| formula | space group | system | functional | computed band gap [eV] | measured |
|---|---|---|---|---|---|
| MgS (magnesium sulfide) | P6_3mc, no. 186 | -2.25% biaxial strain parallel to (11-20) | GW (G₀W₀@PBEsol) | 4.98 | - |
| WMoSeTe2S | P3m1, no. 156 | +1% biaxial strain parallel to (0001) | HSE06 | 0.79 | - |
| TaS2 (tantalum sulfide) | - | two-dimensional structure, under an in-plane biaxial strain of -0.8% | LDA | 0.00 | - |
| 1T-HfS2 | - | - | r²SCAN | 1.16 | band gap = 1.96 eV (1T octahedral layered) |